Simulation summary

formula  space group  case  experimental value  theory  remark  result
cadmium monoxide  #136  -  CdO (cubic, Fm-3m): density 8150 kg/m³ (298 K)  r2SCAN meta-GGA  -  D_calc 6.197 g/cm³; average nearest-neighbour interatomic distance 2.173 Å; unit-cell edge length a 6.118 Å; unit cell dimension c 3.678 Å; average nearest-neighbor distance at the 4-coordinate Cd site 2.207 Å
TiPtSi  F222  -  -  DFT (PBE)  -  cell volume per atom 15.3 Å³/atom
Fe₃Mn  #10  -  -  DFT (PBEsol)  -  enthalpy of formation 0.05 eV/atom
lunar caustic  #167  -  -  r2SCAN meta-GGA  -  density of states within about 0.2 eV of the Fermi energy 1.042 states/eV per atom
α-manganese monotelluride  -  -1% isotropic strain within the (0001) plane  unstrained MnTe (P63/mmc): volume 25.20 Å³/atom (diffraction)  DFT (PBE)  doubtful  cell volume per atom 23.6 Å³/atom
GeLi₈O₆  #185  +0.5% uniaxial deformation along [11̄00]  unstrained GeLi8O6 (P63cm): volume 9.37 Å³/atom (diffraction)  rigid-ion Morse (force field)  -  cell volume per atom 9.6 Å³/atom
Cd2SSe  R-3m  -  -  DFT (PBEsol)  -  D_calc 6.613 g/cm³; average nearest-neighbour interatomic distance 2.745 Å; unit-cell edge length a 3.905 Å; unit cell dimension c 19.16 Å; average nearest-neighbor distance at the 6-coordinate Cd site 2.763 Å
Co₃InN  #221  -  -  DFT (PBE)  -  net spin moment 0.58 Bohr magnetons per atom
ordered Ge₀.₁Si₀.₉  #8  at 1.5 GPa  -  HSE06@PBE  -  calculated min. direct gap 1.499 eV
rock-salt ScBi  Fm-3m  -  -  r²SCAN+rVV10  -  cell volume per atom 27.0 Å³/atom
AuInTe₂  #187  at 1 GPa  -  DFT-LDA  -  density of states within about 0.4 eV of the Fermi energy 0.472 states/eV per atom
ordered Ge₀.₄Si₀.₆  #12  -  -  TPSS  doubtful: it includes the strain energy of another functional's geometry  enthalpy of formation 0.01 eV/atom
Bi₂SiZn  #122  -  -  PET-OMAD-S (machine-learned potential)  -  cell volume per atom 30.1 Å³/atom
Ba₃Nb₂O₉Sr  #194  at 6 GPa  -  LAK  -  directionally averaged hole effective mass (harmonic mean) 2.738 m0
PdIn  Pm-3m  at 10 GPa  -  rSCAN  -  cell volume per atom 16.4 Å³/atom
Si₄WZr  #38  -  -  DFT (PBE)  -  enthalpy of formation -0.25 eV/atom